DFT results

Q: What does HSE06@PBE give for Ba₂CaWS₆ in I4/m ((001) in-plane biaxial strain of -3%, no out-of-plane cell relaxation) (remark: doubtful: the step to a band edge, which was taken from another method's bands, may not hold here)?
A: The calculated E_g^dir is 1.170 eV.

Task: estimate the SevenNet-0 (machine-learned potential) result for PtNiGe in Pm (+2% uniaxial strain along [001]) (remark: doubtful: it relaxed to a cell whose proportions differ from the given one's by over 8%).
Answer: E_strain 0.710 meV atom⁻¹ and uniaxial stress (+ tensile, − compressive) 0.809 GPa

Task: estimate the PBE+U result for Eu2SrCl6 in P42/mnm.
Answer: net magnetization 1.6 μB per atom

Task: estimate the PBE result for 2H-SiGe.
Answer: orientationally averaged effective hole mass (harmonic average) 0.150 m₀

Task: estimate the r2SCAN result for HfZrNbN3 in I4mm (-1% biaxial strain in the (110) plane).
Answer: average volume per atom 11 Å³ per atom

Q: What does GLLB-SC give for vacancy-ordered double perovskite Cs₂SnCl₆ ((001)-plane biaxial strain: -1.2%) (remark: doubtful)?
A: The orientationally averaged effective hole mass (harmonic average) is 2.096 m₀.

Task: estimate the RPBE result for PbSiCSn in Pmm2 (in the GeSiCSn lattice).
Answer: DOS within ~0.2 eV of E_F 0.230 states/eV per atom and Fermi velocity averaged over the Fermi surface 9.747 10⁵ m/s

Q: What does PET-MAD-S 1.6+D3(BJ) (machine-learned potential) give for InNbC₂ in P6₃mc ((0001) in-plane biaxial strain of -4.5%, no out-of-plane cell relaxation)?
A: The E_strain is 73.19 meV atom⁻¹ and the mean in-plane normal stress in the tension-positive convention is -18.61 GPa.

Q: What does r2SCAN+SOC give for Hf₂Mo₅N₇ in C2/m?
A: The DOS within ~0.4 eV of E_F is 0.456 states/eV per atom.

Task: estimate the PET-OMat-S (machine-learned potential) result for Mg₄As₂Te in P6̄m2.
Answer: formation energy -0.5 eV atom⁻¹

Task: estimate the PET-MAD-S 1.6 (machine-learned potential) result for tetragonal LaNbO₄ (under 9 GPa).
Answer: average volume per atom 13 Å³ per atom
In the lab, LaNbO4 (C2/c) at ambient pressure shows a volume of 13.85 Å³/atom (diffraction).

Task: estimate the PBEsol result for CuGaAl in F4̄3m.
Answer: average volume per atom 16 Å³ per atom

Task: estimate the PBEsol result for YSc₂AlN₄ in I4/mmm (remark: doubtful: the gap is so narrow that the bands may be inverted).
Answer: m_e* 0.22 m₀

Task: estimate the PBEsol result for Zr4CP4 in I4/mmm (+1.5% biaxial strain in the (001) plane, other dimensions held) (remark: without LO-TO splitting).
Answer: top zone-centre optical mode 390 cm⁻¹

Task: estimate the MACE-MPA-0 (machine-learned potential) result for MnZnTe₂ in P4̄m2 ((001)-plane biaxial strain: +1.5%).
Answer: E_strain 1.934 meV atom⁻¹ and mean in-plane normal stress in the tension-positive convention 0.652 GPa

Q: What does PBEsol give for ZrSiS in P4/nmm?
A: The bulk modulus K is 141 GPa.
In the lab, it shows a bulk modulus of 141 GPa (tetragonal PbFCl-type, high-pressure synchrotron XRD).

Q: What does PBEsol give for Ag3Cu3SnSb in Pmm2 (at 4 GPa)?
A: The average volume per atom is 16 Å³ per atom.

Task: estimate the PBE+U result for BaScCoF₇ in C2/c.
Answer: net magnetization 0.3 μB per atom

Q: What does r2SCAN+rVV10 give for Re₂O₄Cl₅ in P1 ((001)-plane biaxial strain: -0.75%)?
A: The lattice parameter a is 5.492 Å, the b-axis length is 5.884 Å, the unit-cell edge length c is 7.756 Å, the density is 4.394 g/cm^3, the mean nearest-neighbour (NN) spacing is 1.959 Å and the shortest Cl–X distance (X in the first shell) is 2.194 Å.
As measured, Re2O4Cl5 (P1) has a = 5.78, b = 6.02 Å (crystal structure determination, on the paper's own axes).

Q: What does LDA give for CrFeCuGa in P4mm?
A: The net magnetization is 0.0 μB per atom.

Task: estimate the LAK result for Cu₃Se₂ in P4̄2₁m.
Answer: DOS within ~0.2 eV of E_F 0.818 states/eV per atom

Q: What does PET-MAD-S 1.6 (machine-learned potential) give for NaAg₃I₄ in P4̄3m (remark: without LO-TO splitting)?
A: The top zone-centre optical mode is 160 cm⁻¹.

Q: What does PBE give for BaCa₂PbS in P4/mmm?
A: The softest optical mode frequency at q = 0 (negative if unstable) is -55.13 cm⁻¹.

Task: estimate the LDA (VWN) result for NbSnS2Se2 in P3m1.
Answer: DOS within ~0.2 eV of E_F 0.419 states/eV per atom

Task: estimate the GW (G₀W₀@PBE) result for RbAuSe in Cmcm.
Answer: calculated E_g^dir 3.159 eV

Task: estimate the PBEsol result for Fe₂CoNiB₂ in Pma2.
Answer: DOS within ~0.4 eV of E_F 0.915 states/eV per atom, electron spin polarization in an energy window around E_F -27.91 % and largest single-site spin moment (m_max) 1.710 Bohr magnetons

Q: What does HSE06@PBE give for rutile ZnF2 in P42/mnm?
A: The calculated E_g^dir is 6.113 eV.
When it is measured, the band gap is 7.0 eV.

Task: estimate the r2SCAN+D3(BJ) result for Ga₈Se₅S₃ in P3m1 ((0001)-plane biaxial strain: +1%).
Answer: E_strain 1.918 meV atom⁻¹ and mean in-plane normal stress in the tension-positive convention 1.287 GPa

Q: What does PBEsol give for TaW₄ in R3̄m?
A: The formation energy is -0.1 eV atom⁻¹.

Task: estimate the PBEsol result for HfZrTi₂S₈ in Pmm2.
Answer: formation energy -1.1 eV atom⁻¹

Q: What does PBE give for Fe₂SiO₄ in I4̄2m (remark: not the ground state)?
A: The DOS within ~0.2 eV of E_F is 0.549 states/eV per atom, the electron spin polarization in an energy window around E_F is -99.78 % and the largest single-site spin moment (m_max) is 3.709 Bohr magnetons.
When Fe2SiO4 (fayalite, Pnma) is measured, the ordered moment is 4 μB (for Fe, 10 K, M2 site, neutron diffraction).

Task: estimate the r2SCAN result for HfTaV₂S₈ in P2/m (remark: doubtful: the cells may be in different spin or electronic states, so their differences needn't come from the stated change).
Answer: DOS within ~0.4 eV of E_F 0.341 states/eV per atom